Compound; Space group; Case; Functional; Remark; Result; lab value
ZnSiPSb; I212121; -; mBEEF; -; formation energy per atom -0.1 eV atom⁻¹; -
Al2Ca6C; C2/m; -; DFT (r2SCAN); -; volume per atom 29 Å^3/atom; -
Cu3Au3Ti2ZrHf3; Cmm2; -; DFT (r2SCAN); -; DOS within ~0.4 eV of EF 0.518 states/eV per atom; -
silicon(IV) oxide; Cc; +0.8% biaxial strain in the (010) plane; DFT (r2SCAN); -; volume per atom 15 Å^3/atom; unstrained SiO2 (Cc): volume = 14.65 Å³/atom (diffraction)
CuW4; I4/mmm; -; DFT (r2SCAN); -; ρλ product along [001] 14.97 10⁻¹⁶ Ω m²; -
Sr3Zn3BiAs2H3; R3; -; hybrid DFT (HSE06); -; formation energy per atom -0.7 eV atom⁻¹; -
Mg2AgBO4; I-42m; -; DFT (PBEsol); -; volume per atom 10 Å^3/atom; -
GaMg2PN4; Pmn21; +1.6% biaxial strain in the (001) plane; PET-OMat-S (machine-learned potential); -; volume per atom 12 Å^3/atom; -
NbRbTe2; P-6m2; -; DFT (PBEsol); -; volume per atom 28 Å^3/atom; -
GaInZrHf; P4mm; -; hybrid DFT (HSE06); -; theoretical energy band gap 0.0 eV; -
Pd2PtMg; P4/mmm; -2% biaxial strain in the (001) plane; optPBE-vdW; -; minimum optical phonon frequency ω_min at the Γ point (imaginary modes negative) 118.5 cm^-1; -
chalcopyrite copper gallium ditelluride; I-42d; -1.5% uniaxial strain along [110]; MACE-MPA-0+D3(BJ) (machine-learned potential); without LO-TO splitting; ω_max(Γ) 208 cm^-1; -